[PBE] SnMoS4 (Cmmm, No. 65), P = 1 GPa: calculated band gap = 0.0 eV
[PBE] CoFe2LaSi2 (P6/mmm, No. 191): magnetic moment = 0.3 μB per atom
[PBEsol] Ge11Si (Cm, No. 8), +0.5% biaxial strain parallel to (010): lattice constant a = 17.48 Å, lattice constant b = 4.004 Å, lattice constant c = 8.065 Å, density = 5.002 g/cm³, mean distance to the nearest neighbour = 2.449 Å, shortest distance from Si to its first shell of neighbours = 2.423 Å
[HSE06] PbTiO2Te (P4/mmm): calculated band gap = 0.0 eV
[PBEsol] ZnGeN2 (R3m, No. 160), ε_[0001] = +2%, uniaxial: volume = 12 Å³ per atom; vs measured: unstrained ZnGeN2 (Pna21): volume = 11.40 Å³/atom (diffraction)
[PBEsol] NbTaAgLiO6 (R3, No. 146), ε_[1-100] = +2%, uniaxial (remark: doubtful): electron effective mass = 1.08 electron masses
[PBE+D3(BJ)] SnAl2ZnO6 (P-3m1, No. 164): volume = 11 Å³ per atom
[HSE03] MnInO3 (P63/mmc, No. 194), ferromagnetic: magnetic moment = 0.8 μB per atom
[PBEsol] Sc2LaS4I (P4/mmm, No. 123), ε_[100] = -3%, uniaxial: lattice constant c = 10.53 Å, density = 3.396 g/cm³, mean distance to the nearest neighbour = 2.572 Å, shortest distance from Sc to its first shell of neighbours = 2.454 Å, longest distance from Sc to its first shell of neighbours = 2.798 Å, mean transverse strain = 1.199 %
[r2SCAN] cubic CsGeCl3 (Pm-3m, No. 221): hole mass (harmonic mean over directions) = 0.090 m_e
[PBE] Hf2ZrS2Se4, sheet, +1% biaxial strain in its plane: ionization energy = 5.8 eV
[r2SCAN] Al2NP (P3m1, No. 156), -1.5% biaxial strain parallel to (10-10): energy relative to the unstrained cell = 5.651 meV/atom, mean in-plane stress, positive in tension = -4.082 GPa
[PBE] MoW2N3 (Amm2, No. 38), -3% biaxial strain parallel to (010): volume = 10 Å³ per atom
[PBE] MgCd2S3 (I-4m2, No. 119): volume = 25 Å³ per atom
[PBE] Ni2V2Nb2C (I-4m2, No. 119): largest spin moment on one atom = 0.000 μB
[WC+SOC] face-centered tetragonal In: density of states within about 0.4 eV of the Fermi level = 0.467 states/eV per atom